Calculated properties

Within DFT (LDA), the (10-10) surface of IrAl6Si2 in P-62m (17.3 Å film) (remark: doubtful: it includes the strain energy of another functional's geometry) is found to have a surface energy of 1.04 J/m2. Within DFT-r2SCAN, Li2SrSe2 in P-3m1 is found to have an electron effective mass of 0.62 m_e. A neutral Sn-on-Zn antisite (site 1 of 3) in Ba2Zn4AlSn3 in P-4m2 (30-atom cell) was studied in HSE12, where its density of states within about 0.4 eV of the Fermi level equals 0.221 states/eV per atom. Rh substituting for Lu in Lu2Si2O7 in C2/m (1 in 6) was studied in DFT-r2SCAN, where its substitution energy equals 8.95 eV. Within BEEF-vdW, neutral H in an interstitial position (H_i) in ScCu2O4 in I41/a (28-atom cell, from the pure elements) (remark: doubtful: it includes the strain energy of another functional's geometry) is found to have a formation energy of 0.20 eV. Within PBEsol+DMFT, a (0001) surface slab of NbAu4 (about 12 Å thick ({111} on the underlying cubic axes), with Hg for the outermost Au) is found to have a largest lasting moment of a d shell in the paramagnet of 0.139 μB, a largest instantaneous moment of a d shell of 1.754 μB and a mass enhancement of the quasiparticles of 1.081. A substitutional N impurity at the Se site (N_Se) in 2H-NbSe2 (1 in 16) was studied in r2SCAN+D3(BJ), where its lattice constant a equals 3.433 Å, its lattice constant c equals 12.89 Å, its mean distance from the doped site to its 3 nearest neighbours equals 2.018 Å and its change in volume per atom equals -1.442 %. As measured, Ag2S (P21/c) has a volume of 18.90 Å³/atom (diffraction). Ag2S in P212121 was studied in DFT-PBEsol, where its volume equals 17.4 Å³/atom.